First-principles data

- SnGeO4 in Cmmm, +2.25% shear strain between [010] and [001]: WC computed smallest direct gap 0.549 eV
- trigonal Hf2O6Sn in No. 164: DFT (r2SCAN) computed smallest direct gap 3.708 eV
- wurtzite CdTe in P63mc: PBE+D4 computed smallest direct gap 0.751 eV [experiment: CdTe (P63mc): band gap 1.47 eV (film, UV-Vis absorption)]
- trigonal ordered In0.75Ga0.25Se in No. 156, +1% uniaxial strain along [0001], other dimensions held: DFT (LDA) computed smallest direct gap 0.299 eV